compound; symmetry; case; functional; remark; result; experiment
YScInN3; I4mm, tetragonal; (1 1 0) facet, film thickness 9.5 Å; HSE06; -; theoretical smallest direct gap 1.599 eV; -
Pb3S2Te; P-3m1, trigonal; arsenic dopant on a tellurium site (As_Te), sublattice concentration 1/4; r2SCAN; doubtful; substitution energy 1.45 eV; -
W3Ge2Si4; Fmm2, orthorhombic; (1 0 0) facet, film thickness 9.2 Å; PBE; doubtful: it includes the strain energy of another functional's geometry; surface energy 2.03 J/m2; -
CsCl-type LiHg; Pm-3m; -; r2SCAN; -; energy of formation -0.39 eV/atom; formation enthalpy -87 kJ/mol (291 K, thermochemical data quoted from Bichowsky and Rossini)
beta-WB; Cmcm, orthorhombic; (0 0 1) facet, film thickness 6.2 Å; PBE; -; surface energy 3.42 J/m2; -
MoSeS; P-3m1; Sb substituting for Se (site 1 of 2), 8.33% Sb; rev-vdW-DF2; doubtful: the moment doesn't fit the electron count, so bands are partly filled on this k-mesh; "net spin moment of the cell 0.621 μB; largest spin moment on one atom 0.092 μB"; -
cubic SrSnO3; Pm-3m; -; PBE; doubtful; static permittivity 90.5; SrSnO3 (perovskite, Pnma): static permittivity 18 (ceramic, 293 K, at 1 MHz)
MgCd2Zn3O6; -; (10-10) film, about 10 Å thick ({11-20} on the underlying hexagonal axes), with Ge for the outermost Cd; PBE; -; theoretical band gap 1.42 eV; -